Computed values

tetragonal Hg3BeTe4 (I-42m, no. 121), temperature: 300 | r2SCAN+rVV10 | lattice thermal conductivity along the c axis at room temperature (BTE, r2SCAN) 0.61 W/mK
russellite Bi2WO6, temperature: 300 | DFT-r2SCAN | lattice thermal conductivity along the c axis at room temperature (BTE, r2SCAN) 2.39 W/mK
CuMgGaTe3 (C2221), temperature: 300 | r2SCAN+rVV10 | lattice thermal conductivity along the c axis at room temperature (BTE, r2SCAN) 8.28 W/mK
monoclinic ZnBeSi2N4 (Pc, no. 7), temperature: 300 | DFT-r2SCAN | lattice thermal conductivity along the c axis at room temperature (BTE, r2SCAN) 39.67 W/mK
cubic La3ScO6 (Ia-3, no. 206), temperature: 300 | DFT-r2SCAN | lattice thermal conductivity along the c axis at room temperature (BTE, r2SCAN) 2.64 W/mK
CuCdAlTe3 (C2221), temperature: 300 | DFT-r2SCAN | lattice thermal conductivity along the c axis at room temperature (BTE, r2SCAN) 4.99 W/mK
orthorhombic Mg2CdZnS4 (Pmn2_1, no. 31), temperature: 300 | r2SCAN+rVV10 | lattice thermal conductivity along the c axis at room temperature (BTE, r2SCAN) 7.81 W/mK
tetragonal MgCdTe2 (I-42d, no. 122), temperature: 300 | r2SCAN+rVV10 | lattice thermal conductivity along the c axis at room temperature (BTE, r2SCAN) 4.53 W/mK
Zr3SnO8 (P2), temperature: 300 | DFT-r2SCAN | lattice thermal conductivity along the c axis at room temperature (BTE, r2SCAN) 8.06 W/mK
stannite Cu2ZnSnS4, temperature: 300 | DFT-r2SCAN | lattice thermal conductivity along the c axis at room temperature (BTE, r2SCAN) 9.33 W/mK; vs measured: thermal conductivity = 3 W/(m K) (300 K, measured total conductivity of a poor electrical conductor)
tetragonal MgHgTe2 (I-42d, no. 122), temperature: 300 | r2SCAN+rVV10 | lattice thermal conductivity along the c axis at room temperature (BTE, r2SCAN) 0.72 W/mK | isotope effect P = κ_pure/κ_nat − 1 on the lattice thermal conductivity at room temperature in vdW-corrected r2SCAN 0.8 %
monoclinic MgSnAsP (Cc, no. 9), temperature: 300 | DFT-r2SCAN | lattice thermal conductivity along the c axis at room temperature (BTE, r2SCAN) 14.77 W/mK | κ_L(isotopically pure)/κ_L(natural) − 1 (r2SCAN, 300 K) 3.2 %